Volume: theory against experiment

C18H14N2O2S2 (P21/c)
- calculated, SevenNet-0+D3(BJ) (machine-learned potential): 9.354 Å³/atom
- calculated, rVV10: 9.761 Å³/atom
- calculated, r2SCAN+rVV10: 9.63 Å³/atom
- calculated, r2SCAN+D3(BJ): 9.735 Å³/atom
- lab: 10.31 Å³/atom (296 K, diffraction)

C7H11NOS (P-1)
- calculated, r2SCAN+rVV10: 8.36 Å³/atom
- lab: 8.99 Å³/atom (292 K, diffraction)

colinowensite (BaCuSi2O6)
- calculated, r2SCAN+U: 14.02 Å³/atom
- calculated, r²SCAN: 14.01 Å³/atom
- lab: 14.07 Å³/atom (293 K, diffraction)
- lab: 13.86 Å³/atom (diffraction)

Pb3Ga10GeO20 (C2/m)
- calculated, r²SCAN: 13.02 Å³/atom
- lab: 12.95 Å³/atom (diffraction)

AlP3O9 (P-3c1)
- calculated, r2SCAN+rVV10: 12.17 Å³/atom
- calculated, r²SCAN: 12.34 Å³/atom
- lab: 12.20 Å³/atom (293 K, diffraction)

HfCoGa2 (I4mm)
- calculated, r²SCAN: 14.85 Å³/atom
- lab: 15.17 Å³/atom (diffraction)

EuB3O6 (C2/c)
- calculated, r²SCAN: 10.03 Å³/atom
- lab: 9.87 Å³/atom (293 K, diffraction)

KTe2O6 (C2/m)
- calculated, r²SCAN: 14.57 Å³/atom
- lab: 14.34 Å³/atom (diffraction)

Sr2Rh7P6 (P-421m)
- calculated, r²SCAN: 16.91 Å³/atom
- calculated, r2SCAN+rVV10: 16.75 Å³/atom
- lab: 16.77 Å³/atom (diffraction)

SrRh2B2 (Fddd)
- calculated, r²SCAN: 15.08 Å³/atom
- calculated, PET-OMat-S (machine-learned potential): 15.3 Å³/atom
- calculated, GGA-PBEsol: 14.8 Å³/atom
- calculated, SevenNet-l3i5 (machine-learned potential): 15.42 Å³/atom
- calculated, GGA-PBE: 15.28 Å³/atom
- lab: 15.02 Å³/atom (diffraction)

MgSb2O6 (P42/mnm)
- calculated, HSE: 11.16 Å³/atom
- calculated, r2SCAN+rVV10: 11.13 Å³/atom
- calculated, GGA-PBE: 11.68 Å³/atom
- calculated, GGA-PBEsol: 11.33 Å³/atom
- calculated, r²SCAN: 11.21 Å³/atom
- lab: 10.97 Å³/atom (diffraction)

C16H8Cl2N6NiO4 (P-1)
- calculated, r2SCAN+rVV10: 10.07 Å³/atom
- lab: 10.66 Å³/atom (298 K, diffraction)